Simulation summary

TiTa5Pt2 (P-4m2, tetragonal) by DFT-LDA -> DOS within ~0.2 eV of EF 0.765 states/eV per atom
Ga2SbB2P5 (Cm, monoclinic), in the unit cell of Ga2AlB2P5 by r2SCAN meta-GGA -> DOS within ~0.2 eV of EF 0.231 states/eV per atom
infinite-layer CaCuO2, -1.5% axial strain in the [110] direction by rMS-RPBEl -> DOS within ~0.2 eV of EF 0.172 states/eV per atom, average vF 6.901 10⁵ m/s, strain energy Es 2.947 meV/atom, uniaxial stress σ (positive in tension) -4.637 GPa
Ti2AuNi3Al2 (P-4m2, tetragonal) by r2SCAN-L -> DOS within ~0.2 eV of EF 0.794 states/eV per atom
TiZrIn (P63/mmc) by MS1 -> DOS within ~0.2 eV of EF 1.101 states/eV per atom
ZrZnCu4 (F-43m, cubic), in the unit cell of ZrAuCu4 by r2SCAN+rVV10 -> DOS within ~0.2 eV of EF 0.242 states/eV per atom
YNi2Si2 (I4/mmm, tetragonal), under biaxial strain of +1% in the (110) plane by DFT (PBEsol) -> DOS within ~0.2 eV of EF 0.642 states/eV per atom, strain energy Es 2.330 meV/atom, mean biaxial stress (tension positive) 2.396 GPa
SrMgAl4 (P6/mmm) by MS1 -> DOS within ~0.2 eV of EF 0.395 states/eV per atom
Ru3NiAl4 (Pmmm, orthorhombic) by DFT (PBEsol) -> DOS within ~0.2 eV of EF 0.541 states/eV per atom
TiSnTaSe6 (P3m1, trigonal), under biaxial strain of -1% in the (10-10) plane by BEEF-vdW -> DOS within ~0.2 eV of EF 0.372 states/eV per atom, strain energy Es 0.978 meV/atom, mean biaxial stress (tension positive) -0.541 GPa
Nb2W2CN3 (Pmm2, orthorhombic), in the unit cell of V2W2CN3 by DFT (PBEsol) -> DOS within ~0.2 eV of EF 0.272 states/eV per atom
InZn (C2/m, monoclinic) by mBEEF -> DOS within ~0.2 eV of EF 0.324 states/eV per atom, average vF 14.09 10⁵ m/s
TiMn2 (I4/mmm, tetragonal) by r2SCAN meta-GGA -> DOS within ~0.2 eV of EF 0.691 states/eV per atom, average vF 2.964 10⁵ m/s
WRu3Al2 (P4/mmm, tetragonal) by vdW-DF3-opt1 -> DOS within ~0.2 eV of EF 0.544 states/eV per atom
HfNi5 (Cmmm, orthorhombic), +3% equibiaxial strain in (100), other strain components zero by r2SCAN+SOC (remark: doubtful: the average over energy may be far from the value at the Fermi level itself, and can even change the other way) -> DOS within ~0.2 eV of EF 1.083 states/eV per atom
BaSrAg4Ge2Si2 (Amm2, orthorhombic), +4.5% equibiaxial strain in (001), other strain components zero by mBEEF -> DOS within ~0.2 eV of EF 0.350 states/eV per atom
Cs3O4F (I4/mmm, tetragonal) by AM05 -> DOS within ~0.2 eV of EF 1.590 states/eV per atom
SrLaAgAl (F-43m), on the lattice of SrLaAgSn by HSE06 hybrid DFT -> DOS within ~0.2 eV of EF 0.677 states/eV per atom, average vF 4.192 10⁵ m/s
WMoIrPt (Pmmm) by DFT-LDA -> DOS within ~0.2 eV of EF 0.606 states/eV per atom, average vF 4.922 10⁵ m/s
MgCeSn (I4/mmm), +1% biaxial strain in the (100) plane by LDA+SOC -> DOS within ~0.2 eV of EF 3.370 states/eV per atom, max. atomic spin moment ms 0.683 μ_B, maximum absolute local orbital moment 0.834 μ_B; vs experimental value: unstrained MgCeSn (Pnma): ordered moment = 1.45 μB (for Ce, 2 K, neutron powder diffraction)
Sc2Zr2CoNiZn2 (I4mm, tetragonal) by HSE06 hybrid DFT (remark: doubtful: the average over energy may be far from the value at the Fermi level itself, and can even change the other way) -> DOS within ~0.2 eV of EF 0.532 states/eV per atom
SiGe4C (P3m1, trigonal), at 4.5 gigapascals by GFN1-xTB (tight binding) -> DOS within ~0.2 eV of EF 0.114 states/eV per atom
TaVW2 (P2/m, monoclinic) by SG4 -> DOS within ~0.2 eV of EF 0.865 states/eV per atom, average vF 4.670 10⁵ m/s
SrPt5 (P6/mmm, hexagonal), under biaxial strain of +2.4% in the (10-10) plane by DFT-LDA -> DOS within ~0.2 eV of EF 0.660 states/eV per atom